Crystal; Symmetry; Case; Functional; Atomic volume [Å^3/atom]; lab value
Na₃ScO₃; Pm3̄m, #221; -; r²SCAN0; 13; -
HfTe; I41md; -; N12-SX; 23; -
IrPt; P4/mmm, #123; -; PBEsol; 15; -
TiMo₂TaSi₄; Pmm2, #25; -; vdW-DF2; 16; -
CaMoB₄; P6/mmm, #191; -; r²SCAN-L; 10; -
Li₂PbGeSe₃S; Cm, #8; -; HSE06; 24; -
NaLiSO₄; I4̄, #82; -; HSE06; 14; NaLiSO4 (P31c): volume = 11.83 Å³/atom (296 K, diffraction)
hexagonal K₃Bi; P6₃/mmc, #194; -; LDA; 41; volume = 45.17 Å³/atom (diffraction)
VFe₄AlSi₂; R3̄m, #166; ε_biax = -1.5% in the (101̄0) plane; HISS; 10; -
LaPd₅Al₂; I4/mmm, #139; -; r²SCAN; 17; -
BaCaLi2Zn2; P-3m1; -; LDA; 25; -
ZrSiC₂; P3m1, #156; ε_biax = -2.4% in the (0001) plane; r²SCAN; 13; -